Simulation summary

## antiperovskite Mn3SnN [Pm-3m]
DFT (r2SCAN) results
colour CIELAB (L*): 76
colour CIELAB (a*): 1
colour CIELAB (b*): 9
colour CIELAB (C*): 9

## NaThCoH$_6$ [F$\bar{4}$3m]
r2SCAN shifted to the HSE06 gap results
direct absorption at 589 nm: 0.00 per μm
efficiency of an ideal solar cell 0.5 μm thick by direct absorption: 12.6 %

## C39H31NO4S [P1]
r2SCAN+rVV10 results
nearest neighbours (C–H): 1.08 Å
nearest neighbours (C–O): 1.21 Å
nearest neighbours (C–C): 1.34 Å
nearest neighbours (O–S): 1.44 Å
nearest neighbours (C–N): 1.47 Å

## Sc2Pt4InAl [P-3m1]
DFT (r2SCAN) results
mean Bader charge (Sc): 1.73 e
mean Bader charge (Pt): -1.52 e
mean Bader charge (In): 0.71 e
mean Bader charge (Al): 1.91 e

## Y$_2$Ni$_3$Rh [R$\bar{3}$m]
DFT (r2SCAN) results
absorption of a small sphere in water (400 to 700 nm): 14 μm²/μm³
absorption of a small sphere in water (700 to 1350 nm): 4.5 μm²/μm³

## Ni$_5$Pt$_6$Sn [Immm]
DFT (r2SCAN) results
density: 15.8 g/cm³

## GaCrCl$_2$F [P4/mmm]
r2SCAN+U results
mean Bader charge (Ga): 0.78 e
mean Bader charge (Cr): 1.52 e
mean Bader charge (Cl): -0.76 e
mean Bader charge (F): -0.79 e

## Zr$_3$Zn$_2$Ga [Cmmm]
DFT (r2SCAN) results
remark: metallic, and in good metals electrons carry most of the heat
bulk over shear modulus: 3.61
longitudinal sound speed: 4.63 km/s
transverse sound speed: 2.08 km/s
mean sound speed: 2.35 km/s
Debye temperature: 265 K
minimum lattice thermal conductivity: 0.70 W/(m K)

## In$_2$Ga$_8$Al [P4/mmm]
DFT (r2SCAN) results
elastic constant (C11): 73.8 GPa
elastic constant (C12): 38.7 GPa
elastic constant (C13): 47.0 GPa
elastic constant (C33): 44.4 GPa
elastic constant (C44): 6.1 GPa
elastic constant (C66): 11.5 GPa

## Nb$_{15}$MoO$_{41}$ [C2]
hybrid DFT (HSE06) results
calculated gap of one spin: 3.48 eV

## Ca$_2$SnGeN$_4$ [Pmn2$_1$]
DFT (r2SCAN) results
remark: elastically unstable
elastic constant (C11): 212 GPa
elastic constant (C12): 69.1 GPa
elastic constant (C13): 56.5 GPa
elastic constant (C22): 215 GPa
elastic constant (C23): 108 GPa
elastic constant (C33): 150 GPa

## NiCuSn [P4$_2$/mmc]
DFT (r2SCAN) results
absorption of a small sphere in water (400 to 700 nm): 20 μm²/μm³
absorption of a small sphere in water (700 to 1350 nm): 7.9 μm²/μm³

## Sr$_2$YCr$_3$O$_8$ [P4/mmm]
r2SCAN+U results
elastic constant (C11): 314 GPa
elastic constant (C12): 129 GPa
elastic constant (C13): 70.7 GPa
elastic constant (C33): 228 GPa
elastic constant (C44): 54.9 GPa
elastic constant (C66): 126 GPa

## Ag$_3$Au$_3$Sn$_2$ [C2/m]
DFT (r2SCAN) results
plasma frequency: 6.55 eV
rms Fermi velocity: 10.4 ×10⁵ m/s
resistivity times mean free path: 12.4 ×10⁻¹⁶ Ω m²
lowest plasma frequency: 6.37 eV
highest plasma frequency: 6.78 eV
resistivity times mean free path along best axis: 11.8 ×10⁻¹⁶ Ω m²

## Pd$_3$Pt$_4$Cu [C2/m]
DFT (r2SCAN) results
field gradient Vzz (Cu): -0.70 ×10²¹ V/m²
field gradient's asymmetry (Cu): 0.88
quadrupole coupling size (Cu): 3.70 MHz
highest NQR line (Cu): 2.08 MHz

## ZrTi$_4$Te$_8$ [R$\bar{3}$m]
r2SCAN+rVV10 results
calculated band gap: 0.0 eV

## CsNaPo [P4/nmm]
r2SCAN+rVV10 shifted to the HSE06 gap results
calculated onset above band gap: 0.13 eV
onset of direct absorption at 10 per μm: 3.10 eV
direct absorption at 589 nm: 0.00 per μm
efficiency of an ideal solar cell 0.5 μm thick by direct absorption: 16.1 %

## δ-dinickel silicide
DFT (r2SCAN) results
volume: 11 Å³/atom
experiment: volume = 10.92 Å³/atom (diffraction)

## Sr$_2$Ru$_2$Ge$_2$C [C2/m]
DFT (r2SCAN) results
mean Bader charge (Sr): 1.40 e
mean Bader charge (Ru): -0.37 e
mean Bader charge (Ge): -0.55 e
mean Bader charge (C): -0.97 e

## RbIrO4 [C2/c]
hybrid DFT (HSE06) results
calculated least direct gap: 1.90 eV
calculated band gap with spin-orbit coupling: 1.93 eV
calculated least direct gap with spin-orbit coupling: 1.95 eV

## GdCo3P2 [Pmmn]
DFT (r2SCAN) results
energy of formation: -0.9 eV/atom

## La$_4$AuGe$_3$ [Pmm2]
DFT (r2SCAN) results
magnetisation: 0.029 T
spin polarisation at Fermi level: 3 %

## C$_{12}$H$_{16}$Cl$_5$N$_2$Sb [P$\bar{1}$]
r2SCAN+rVV10 results
energy above hull: 126 meV/atom
cohesive energy: 4.44 eV/atom
density: 1.88 g/cm³
formation energy with spin-orbit coupling: -0.302 eV/atom

## Mg$_2$PdSn$_2$ [I4$_1$/amd]
DFT (r2SCAN) results
volume: 21 Å³/atom

## Na3La2PuTe6 [C2/m]
r2SCAN+rVV10 shifted to the HSE06 gap results
refractive index at long wavelengths: 2.46
electronic permittivity: 6.07
refractive index at 589 nm: 2.69
birefringence at long wavelengths: 0.155
birefringence at 589 nm: 0.233
onset of direct absorption at 1 per μm: 2.32 eV

## V$_3$OF$_{11}$ [P2$_1$]
r2SCAN+U+rVV10 results
field gradient Vzz (O): -3.41 ×10²¹ V/m²
field gradient's asymmetry (O): 0.55
quadrupole coupling size (O): 2.11 MHz
highest NQR line (O): 0.601 MHz

## Pr2Fe2Si2C [C2/m]
DFT (r2SCAN) results
states at the Fermi level per eV per atom of its element (Pr 5d): 0.30
states at the Fermi level per eV per atom of its element (Fe 3d): 0.45
states at the Fermi level per eV per atom of its element (Si 3p): 0.13
states at the Fermi level per eV per atom of its element (C 2p): 0.057

## Na$_2$PaU$_2$S$_6$ [C2/m]
r2SCAN+rVV10 results
other spins edge below the valence band top: 2.65 eV
other spins edge above the conduction band bottom: 0.52 eV

## Ca$_2$Bi$_3$ [Immm]
r2SCAN+rVV10 results
reflectance (450 nm): 55 %
reflectance (550 nm): 56 %
reflectance (633 nm): 53 %
reflectance (650 nm): 52 %

## TmCuSi [P6$_3$/mmc]
DFT (r2SCAN) results
states at the Fermi level per eV per atom of its element (Tm 5d): 0.65
states at the Fermi level per eV per atom of its element (Cu 3d): 0.078
states at the Fermi level per eV per atom of its element (Si 3p): 0.16

## Ba$_7$AsS$_5$ [Cmcm]
hybrid DFT (HSE06) results
calculated band gap: 0.0 eV

## Cs$_2$NpI$_4$Cl$_2$ [C2/m]
r2SCAN+U results
band centre from the valence band top (filled shells, I 5p): -0.98 eV
electrons per atom (filled shells, Cl 3p): 5.4
band centre from the valence band top (filled shells, Cl 3p): -2.26 eV